- InGa5As6 (space group P31m): DFT (PBEsol) volume 24 Å³ per atom
- ordered In0.4Ga0.6As (space group C2): PET-OMat-S (machine-learned potential) volume 26 Å³ per atom
- Ir3Pt (space group Pm-3m): DFT (PBE) volume 15 Å³ per atom
- ScSbSe2Te (space group R3m): DFT-LDA volume 26 Å³ per atom
- CuSnO2 (space group P4mm): rev-vdW-DF2 volume 16 Å³ per atom
- rock-salt lithium hydride: PW91 volume 8 Å³ per atom; vs observed: volume = 8.45 Å³/atom (diffraction)
- anatase-type tin dioxide (space group I41/amd): CHGNet 0.3.0 (machine-learned potential) volume 14 Å³ per atom; vs observed: SnO2 (P42/mnm): volume = 11.92 Å³/atom (diffraction)
- Al4SbAs3 (space group P-43m): LAK volume 25 Å³ per atom
- Heusler TiRu2Al (space group Fm-3m): PET-MAD-S 1.6 (machine-learned potential) volume 14 Å³ per atom
- NbW3S8 (space group Cm): r²SCAN+D3(BJ) volume 18 Å³ per atom
- Bi2ScAlO6 (space group R3): DFT (PBEsol) volume 12 Å³ per atom
- C54 TiSi2 (space group Fddd): PET-MAD-S 1.6 (machine-learned potential) volume 14 Å³ per atom; vs observed: volume = 14.14 Å³/atom (diffraction)
- anatase hafnium oxide: SevenNet-0 (machine-learned potential) volume 14 Å³ per atom; vs observed: HfO2 (P21/c): volume = 11.53 Å³/atom (diffraction)
- zinc-blende GaN (space group F-43m): DFT (PBEsol) volume 11 Å³ per atom; vs observed: GaN (P63mc): volume = 11.52 Å³/atom (diffraction)
- body-centered cubic gold: DFT (PBE) volume 18 Å³ per atom; vs observed: Au (Fm-3m): volume = 16.88 Å³/atom (293 K, diffraction)
- ZrGeSi4N8 (space group P1): SevenNet-l3i5+D3(BJ) (machine-learned potential) volume 11 Å³ per atom
- In4P2AsSb (space group Pm): DFT (r2SCAN) volume 29 Å³ per atom
- Li2MnCoAs2 (space group P-4m2): DFT (PBE) (remark: doubtful) volume 15 Å³ per atom
- Hg4SnGeSe8 (space group C2): PET-OMAD-S (machine-learned potential) volume 27 Å³ per atom
- Zr6FeTe2 (space group P-62m): MACE-MPA-0 (machine-learned potential) volume 21 Å³ per atom
- ScFeCl6 (space group R3): rev-vdW-DF2 volume 24 Å³ per atom
- rhombohedral antimony (space group R-3m): DFT (PBE) volume 33 Å³ per atom; vs observed: volume = 30.14 Å³/atom (diffraction)
- ZrGe (space group Pnma): DFT (PBE) volume 19 Å³ per atom
- PaSO (space group F-43m): DFT (r2SCAN) volume 18 Å³ per atom